Calculated properties

Ni<sub>4</sub>Sb<sub>3</sub>S<sub>5</sub> (space group R3, rhombohedral) by PBEsol -> average volume per atom 16.2 Å3/atom
CuAgBrI (space group R3m) by PBE (remark: doubtful) -> average volume per atom 29.8 Å3/atom
TlSnF<sub>3</sub> (thallium tin fluoride) (space group Pm-3m, cubic) by PBEsol -> average volume per atom 19.9 Å3/atom
LiC (lithium carbide) (space group Immm, orthorhombic), +1.5% [001] uniaxial strain by PET-MAD-S 1.6 (machine-learned potential) -> average volume per atom 11.9 Å3/atom; vs measured: unstrained LiC (Immm): volume = 11.99 Å³/atom (diffraction)
SnS<sub>2</sub> (tin sulfide) (space group Fd-3m, cubic) by MACE-MPA-0 (machine-learned potential) -> average volume per atom 23.8 Å3/atom
RbSrCoO<sub>3</sub> (rubidium strontium cobalt oxide) (space group Cmce, orthorhombic) by PBE+U -> average volume per atom 17.0 Å3/atom
W<sub>3</sub>MoO<sub>12</sub> (tungsten molybdenum oxide) (space group Pmm2, orthorhombic), biaxial ε<sub>∥</sub> = -1.5%, (001) plane by PET-OMat-S (machine-learned potential) -> average volume per atom 14.1 Å3/atom
hcp Au (space group P63/mmc), +1.6% biaxial strain in the (11-20) plane by PET-OMat-S (machine-learned potential) -> average volume per atom 18.1 Å3/atom; vs measured: unstrained Au (P63/mmc): volume = 17.77 Å³/atom (diffraction)
CsSnI2Br perovskite (space group P4/mmm) by PET-OMat-S (machine-learned potential) -> average volume per atom 46.9 Å3/atom
Zr<sub>2</sub>Ni<sub>8</sub>AgGa intermetallic (space group R3m, rhombohedral) by PBE -> average volume per atom 13.2 Å3/atom
ScGaN2 (space group P4/mmm) by PET-MAD-S 1.6+D3(BJ) (machine-learned potential) -> average volume per atom 10.4 Å3/atom
rock-salt EuTe (space group Fm-3m) by r2SCAN -> average volume per atom 34.9 Å3/atom; vs measured: volume = 35.68 Å³/atom (diffraction)